DFT results

| Formula | Space group | System | Functional | Remark | Result | expt. |
|---|---|---|---|---|---|---|
| Ag3In4Bi | Pm, No. 6 | - | PBEsol | - | atomic volume 23 Å3/atom | - |
| rocksalt GdN | - | - | LDA | - | net magnetic moment μ 3.5 μB per atom | saturation moment per atom 3.3 μB (0 K) |
| ZnSnTe3 | R3m | (11-20) surface, 8.4 Å film | PBEsol | - | mean NN distance 2.749 angstrom; film thickness (nucleus to nucleus) 6.956 angstrom; shortest interatomic distance 2.643 angstrom | - |
| HfSnO4 | Cmmm, No. 65 | (100) facet, d_slab = 6.7 Å | LDA | - | conduction band minimum below the vacuum level 6.2 eV | - |
| ordered W0.5Mo0.5Se2 | C2/m, No. 12 | isolated sheet, 2L | PBE+D3(BJ) | - | cleavage energy 0.6 J/m2 | - |
| InSbTe3 | R3m, No. 160 | isolated sheet, 1-layer | PBE+D3(BJ) | - | mean NN distance 2.975 angstrom; z_max − z_min of the atomic positions 7.132 angstrom; unit-cell edge length a 4.251 angstrom | - |
| TiSi | Cmmm, No. 65 | (010) facet, d_slab = 12.6 Å | PET-MAD-S 1.6 (machine-learned potential) | - | surface energy per unit area 1.3 J/m2 | - |
| Bi2O2Te | I4/mmm, No. 139 | - | PET-MAD-S 1.6 (machine-learned potential) | - | atomic volume 20 Å3/atom | - |
| FeRu3 | P63/mmc, No. 194 | (0001) facet, d_slab = 8.3 Å | PBEsol | doubtful | workfunction 5.2 eV | - |
| SnCuO2 | P4mm, No. 99 | isolated sheet, 2L | PBE+D3(BJ) | - | cleavage energy 0.4 J/m2 | - |
| AgBi2S3Br | P21/m, No. 11 | - | HSE06@PBE | - | calculated Eg 1.4 eV | - |
| NiS | Fm-3m, No. 225 | (110) facet, d_slab = 13.2 Å | PBEsol | - | workfunction 5.0 eV | - |
| MgCd3Se2Te2 | P3m1, No. 156 | (11-20) facet, d_slab = 9.0 Å | SevenNet-0 (machine-learned potential) | - | surface energy per unit area 0.2 J/m2 | - |
| Ti2Ta2NbVC6 | Amm2 | - | r2SCAN+rVV10 | doubtful: it includes the strain energy of another functional's geometry | formation energy -0.8 eV/atom | - |
| Cd2ZnSSe2 | I-4m2, No. 119 | - | PBE | - | calculated minimum direct band gap 0.765 eV | - |
| ordered Ga0.5Al0.5P | Pmn21, No. 31 | (100) facet, d_slab = 3.8 Å | rSCAN | - | ionisation energy 6.2 eV | - |
| W | Im-3m | (111) surface, 7.3 Å film | PBEsol | - | mean NN distance 2.584 angstrom; film thickness (nucleus to nucleus) 5.876 angstrom; shortest interatomic distance 2.514 angstrom | - |
| TiMoN2 | P-6m2, No. 187 | (11-20) facet, d_slab = 7.1 Å | PBE | - | calculated Eg 0.0 eV | - |
| Hf2ZrTiWN5 | Imm2 | - | PET-OMat-S (machine-learned potential) | doubtful: the cell and its end members may not have kept one structure | alloy formation enthalpy from the Imm2 parent compounds Hf2ZrTi2N5 and Hf2ZrW2N5 4.416 meV per atom | - |
| InGa2P2As | Cm, No. 8 | (010) facet, d_slab = 8.0 Å | PBEsol | - | conduction band minimum below the vacuum level 4.1 eV | - |
| ZrO2 | - | (100) film, about 7 Å thick | PBEsol | - | calculated minimum direct band gap 3.463 eV | - |
| Au2InGa2 | P63/mmc, No. 194 | - | r²SCAN | - | unit-cell edge length a 4.216 angstrom; lattice parameter c 13.08 angstrom | a = 4.21, c = 12.986 Å (single crystal, 293 K, single-crystal X-ray diffraction) |
| Ge2N2O | Cmc21, No. 36 | (010) facet, d_slab = 11.6 Å | PBE0@PBE | - | ionisation energy 7.9 eV | - |
| In2AlGaS6 | P1, No. 1 | - | LDA | doubtful: it includes the strain energy of another functional's geometry | alloy formation enthalpy from the Cc parent compounds InGaS3 and InAlS3 0.606 meV per atom | - |
| Ge2NPO | Cc, No. 9 | - | PBE | - | average electron effective mass 0.27 m_0 | - |
| Au2CuSn3 | P63/mcm, No. 193 | Ag on the Cu site, 16.7% Ag doping | PW91 | - | density of electronic states g(E) within roughly 0.4 eV on either side of the Fermi level 0.399 states/eV per atom | - |
| WTi3Si3Ge | Pm, No. 6 | neutral Si vacancy (next to 4 Ge, 2 Si, 4 Ti and 2 W), cell size N_atoms = 32 | r²SCAN | - | density of electronic states g(E) within roughly 0.4 eV on either side of the Fermi level 0.635 states/eV per atom | - |
| MoAlB MAB phase | - | (001) facet, d_slab = 4.6 Å | r²SCAN | - | density of electronic states g(E) within roughly 0.2 eV on either side of the Fermi level 0.612 states/eV per atom | - |
| HfSiO4 | Cmmm | (010) surface, 9.8 Å film | HSE06@PBE | - | ionisation energy 8.1 eV | - |
| MgGeN2 | R3m, No. 160 | (11-20) facet, d_slab = 4.8 Å | PBEsol | - | ionisation energy 5.2 eV | - |
| In3Ga2AlN6 | P3m1 | neutral N vacancy (site 4 of 6), 36-atom cell | PBEsol | - | mean radial shift ⟨Δr⟩ of the defect's first neighbours (negative if inward) 0.057 angstrom; largest displacement magnitude among host-lattice atoms 0.367 angstrom | - |
| MoSiC2 | P3m1 | P substituting for C (site 6 of 6), 4.17% P | PBEsol | - | unit-cell edge length a 3.103 angstrom; lattice parameter c 16.84 angstrom; average nearest-neighbor distance at the 4-coordinate dopant site 2.200 angstrom; volumetric strain based on volume per atom 1.775 % | - |